Simulation summary

Pd₂PtTl intermetallic [I4/mmm, tetragonal] was studied in r²SCAN, where its net spin moment equals 0.00 μ_B/atom.

Within HSE, SbSCl [Pna21] is found to have a theoretical electronic band gap of 2.40 eV.

Within the Bethe-Salpeter equation (on r2SCAN's bands, from G0W0's gap), BeP₂O₄F₄ [C2/c, monoclinic] is found to have a theoretical first bright exciton energy (based on the G0W0 gap) of 9.00 eV.

ScO(HCO₂) [Pmm2, orthorhombic] was studied in r²SCAN, where its theoretical electronic band gap equals 2.03 eV.

LiB₅C [P2₁2₁2₁, orthorhombic] was studied in r2SCAN+rVV10, where its net spin moment equals 0.00 μ_B/atom.

cesium hexafluorobismuthate (CsBiF₆) [R-3, rhombohedral] was studied in G₀W₀@r2SCAN (with r2SCAN's spin-orbit coupling added), where its theoretical minimum direct band gap (G0W0+SOC) equals 7.54 eV and its theoretical G₀W₀+SOC gap difference Eg(direct) − Eg(fundamental) equals 0.14 eV.

tetragonal bismuth oxide iodide [P4/nmm, tetragonal] was studied in r2SCAN+rVV10, where its heat of formation equals -1.10 eV/atom.

Ti₆Cu₈Be₁₅ intermetallic [Fm-3m, cubic] was studied in r²SCAN, where its ρ equals 5.05 g/cm3, its formation energy with respect to competing phases equals -59 meV atom⁻¹, its cohesive energy Ec equals 4.26 eV/atom and its electronic density of states at the Fermi level N(EF) equals 0.41 per eV per atom.

Bi₃Te₄I [R3m, rhombohedral] was studied in HSE06+D3, where its net spin moment equals 0.00 μ_B/atom.

Within r²SCAN, the rubidium yttrium sulfide RbYS₂ [R-3m, rhombohedral] is found to have a high-frequency dielectric constant ε∞ of 4.41, a min. optical phonon freq. of 78 cm⁻¹ and a maximum phonon frequency ω_max of 314 cm⁻¹.

NaCl-type manganese mononitride was studied in r²SCAN, where its net spin moment equals 0.00 μ_B/atom.

CsInSi₂S₆ [I4/mcm, tetragonal] was studied in r2SCAN+rVV10, where its net spin moment equals 0.00 μ_B/atom.

BiMgO₂Cl [Cmcm, orthorhombic] was studied in r²SCAN, where its heat of formation equals -1.92 eV/atom.

YbPdZn intermetallic [P-62m, hexagonal] was studied in r²SCAN, where its ρ equals 9.92 g/cm3, its formation energy with respect to competing phases equals 17 meV atom⁻¹, its cohesive energy Ec equals 3.25 eV/atom and its electronic density of states at the Fermi level N(EF) equals 0.60 per eV per atom.

the copper thorium telluride CuTh₂Te₆ [Pm, monoclinic] was studied in r2SCAN+rVV10, from the Fermi surface, where its average plasma frequency equals 3.78 eV.

Within r2SCAN+rVV10, indium monotelluride (InTe) [R3m, rhombohedral] is found to have a net spin moment of 0.00 μ_B/atom.

MoNiB [Pnma] was studied in a learned potential, quasi-harmonic to first order, on a structure that the potential relaxed and DFT didn't, where its thermal expansion coefficient along the c axis at 300 K from a machine-learned potential equals 8.7 ppm/K.

Cr₃Ti₂CN₄ [R-3m, rhombohedral] was studied in PET-OMat, quasi-harmonic to first order (on a structure that the potential relaxed and DFT didn't), where its αL (directional avg., 300 K, ML potential) equals 3.6 ppm/K, its average linear CTE (300–1000 K, MLIP) equals 5.0 ppm/K, its Grüneisen parameter γ at 300 K (MLIP) equals 0.63, its a-axis CTE at 300 K (MLIP) equals 7.1 ppm/K, its coefficient of thermal expansion in the b direction at 300 K calculated with a machine learning interatomic potential equals 7.1 ppm/K and its thermal expansion coefficient along the c axis at 300 K from a machine-learned potential equals -3.3 ppm/K.

Within r²SCAN, BaCu2O2 [I41/amd] is found to have a ρ of 5.98 g/cm3 and a cohesive energy Ec of 4.60 eV/atom.

the lead palladium telluride PbPd₄Te₃ [Imm2, orthorhombic] was studied in r²SCAN, where its theoretical electronic band gap equals 0.00 eV.

K2(ClF4)(HF2) [P4/mbm] was studied in HSE, where its high-frequency dielectric constant ε∞ equals 2.00, its frequency of the lowest-lying optic mode at the zone centre equals 61 cm⁻¹ and its ω_max(Γ) with LO–TO splitting equals 1465 cm⁻¹.

Within r²SCAN, Pd₅GaPb intermetallic [P4/mmm, tetragonal] is found to have an average volume per atom of 16.6 Å3/atom.

Hg2InSe3I [P1] was studied in r2SCAN+rVV10, where its heat of formation equals -0.42 eV/atom.

Within r²SCAN, lithium orthoniobate (Li₃NbO₄) [Pmn2₁, orthorhombic] is found to have a static εr of 6.5. Measurements on Li3NbO4 (I-43m) find a static permittivity of 15.8 (polycrystal, microwave dielectric measurement).